Calculated properties

formula  space group  system  functional  remark  atomic volume [Å³ per atom]  measured
Hf3ZrGe4Sb4  I4mm  at 3 GPa  r²SCAN  -  20.3  -
KNa2Au3SbP  R3m  -0.8% biaxial strain in the (0001) plane  PET-OMat-S (machine-learned potential)  -  25.5  -
RhAg4  I4/m  -  optB88-vdW  -  17.0  -
CuPd<sub>2</sub>In<sub>3</sub>  P4/mmm  -  r²SCAN  -  17.2  -
Cu2CdSnS2Se2  C2  +1.5% biaxial strain in the (001) plane  HSE  -  23.4  -
1T-PdSe<sub>2</sub>  -  -  vdW-DF-C09  -  19.9  PdSe2 (Pbca): volume 21.20 Å³/atom (diffraction)
BaAgGe<sub>3</sub>  I4mm  -  r²SCAN  -  23.0  -
Cu2MgGeSe4  I-4  -  r²SCAN  -  22.6  -
Ba4Ge2SeS7  P1  -  r²SCAN  -  28.5  -
Pb<sub>4</sub>CdSTe<sub>4</sub>  R-3m  at a pressure of 2 GPa  SG4  -  29.1  -
WRuIr<sub>2</sub>  Ama2  -  r²SCAN  -  14.3  -
Pt<sub>8</sub>NiPd  P4/m  +0.8% isotropic strain within the (001) plane  HSE  doubtful  15.0  -